α-zinc pyrovanadate was studied in HSE06, where its calculated smallest direct gap equals 4.100 eV.
Within PBEsol+DMFT, AlFe2 (space group P-3m1, #164) is found to have a largest lasting moment of a d shell in the paramagnet of 1.704 μB and a largest instantaneous moment of a d shell of 2.272 μB.
Au2CuPd5 (space group I4/mmm, #139) (+1.5% uniaxial strain along [100]) was studied in r2SCAN, where its lattice constant c equals 7.928 Å, its density equals 13.42 g/cm³, its mean distance to the nearest neighbour equals 2.758 Å, its shortest distance from Cu to its first shell of neighbours equals 2.758 Å, its longest distance from Cu to its first shell of neighbours equals 2.799 Å and its mean transverse strain equals -0.548 %.
Ge3PbTe4 (space group Pm, #6) was studied in evGW0@r2SCAN (remark: doubtful: the cells may differ in a second way, such as a distortion that only some of them made, so their differences needn't come from the stated change), where its onset of strong absorption (10 per μm) equals 1.168 eV, its reflectance at 589 nm equals 55.67 %, its refractive index at 589 nm equals 5.191, its extinction coefficient at 589 nm equals 2.918, its refractive index at 193 nm equals 0.822 and its extinction coefficient at 193 nm equals 1.955.
SrNiCuAu (space group Pm) (+1% biaxial strain in the (100) plane) was studied in PBEsol, where its density of states within about 0.2 eV of the Fermi level equals 0.472 states/eV per atom, its energy relative to the unstrained cell equals 1.307 meV/atom and its mean in-plane stress, positive in tension equals 1.042 GPa.
Within SevenNet-0 (machine-learned potential), IrSe3Y4 (space group Cmmm, #65) is found to have a shear modulus (Hill average) of 30.32 GPa, a Young's modulus (Hill average) of 79.54 GPa, a Poisson's ratio (Hill average) of 0.312, a longitudinal speed of sound in a polycrystal of 4.110 km/s, a transverse speed of sound in a polycrystal of 2.150 km/s and an elastic Debye temperature of 245.4 K.
As2Bi2Hf3Ta (space group P3m1, #156) (on the lattice of Hf3ZrBi2As2) was studied in PET-OMAD-S (machine-learned potential), where its shear modulus (Hill average) equals 45.67 GPa, its Young's modulus (Hill average) equals 119.4 GPa, its elastic constant C11 equals 137.9 GPa, its elastic constant C12 equals 73.51 GPa, its elastic constant C13 equals 90.94 GPa and its elastic constant C33 equals 145.7 GPa.
Within LDA, hunchunite (Au2Pb) is found to have a lowest optical phonon at the zone centre (negative if imaginary) of -35.01 cm⁻¹.
Ta4TiNbFe2 (space group P4/mmm) was studied in rMS-RPBEl, where its calculated band gap equals 0.00 eV.
Within PBEsol+DMFT, Fe4MnNiPt4 (space group P4mm, #99) is found to have a largest lasting moment of a d shell in the paramagnet of 3.571 μB and a largest instantaneous moment of a d shell of 3.728 μB.
F6MoPb (space group P312, #149) (+3% uniaxial strain along [0001]) was studied in r2SCAN, where its calculated band gap equals 0.38 eV.
Within PET-OMat-S (machine-learned potential), CoGe4Pd3Sr2 (space group P-4m2, #115) is found to have a bulk modulus of 83 GPa.
Within MACE-MPA-0 (machine-learned potential), Co3Fe3Ni2Pt2 (space group P4mm, #99) is found to have a formation energy of -0.06 eV/atom.
Within HSE06, AgAu3In4O8 (space group R-3m) is found to have a lattice constant a of 6.629 Å, a lattice constant c of 18.62 Å, a density of 9.040 g/cm³ and a mean distance to the nearest neighbour of 2.083 Å.
S4Se6Sn5 (space group C2/m, #12) was studied in LDA (remark: doubtful: it includes the strain energy of another functional's geometry), where its formation energy equals -0.44 eV/atom.
A two-dimensional crystal of In2SSb2Te5 (on the lattice of Bi2Sb2STe5) was studied in r2SCAN, where its work function equals 5.07 eV.
NbPt4Se8Te2 (space group P3m1) (+0.8% biaxial strain in the (0001) plane) was studied in r2SCAN+D3(BJ), where its strain normal to the (0001) plane equals -1.518 %.
Within r2SCAN+rVV10, CrP2Se6 (space group R3, #146) (+3% biaxial strain in the (0001) plane, other dimensions held) is found to have a density of states within about 0.2 eV of the Fermi level of 0.486 states/eV per atom, a spin polarisation near the Fermi level of 90.40 %, a largest spin moment on one atom of 2.940 μB, an energy relative to the unstrained cell of 11.49 meV/atom and a mean in-plane stress, positive in tension of 2.374 GPa.
GeTa2 (space group I4/mmm, #139) was studied in r2SCAN, where its elastic Debye temperature equals 339.3 K.
Within r2SCAN, CdCrPt2 (space group P4/mmm, #123) is found to have a density of states within about 0.4 eV of the Fermi level of 0.674 states/eV per atom, a shear modulus (Hill average) of 66.94 GPa, a Young's modulus (Hill average) of 177.5 GPa, a largest spin moment on one atom of 3.007 μB, a Poisson's ratio (Hill average) of 0.326 and a longitudinal speed of sound in a polycrystal of 4.201 km/s.
GeO4V (space group Pmmm, #47) was studied in r2SCAN, where its magnetic moment equals 0.17 μB/atom.
Co4Ni2Pd5Pt (space group P1, #1) (P1 order with 35% unlike pairs) was studied in HSE06 (remark: doubtful: the cells may be in different spin or electronic states, so their differences needn't come from the stated change), where its magnetic moment equals 1.04 μB/atom.
Experiment gives Ta2C (P-3m1) a volume of 13.77 Å³/atom (293 K, diffraction). Within MACE-MPA-0 (machine-learned potential), alpha-Ta2C (space group P-3m1) is found to have a volume of 13.8 Å³/atom.
Within r2SCAN, Lu2OS2 (space group P21/c, #14) is found to have a lattice constant a of 8.133 Å, a lattice constant b of 6.738 Å, a lattice constant c of 6.756 Å, a density of 7.824 g/cm³, a mean distance to the nearest neighbour of 2.401 Å and a β of the conventional cell of 99.52 °.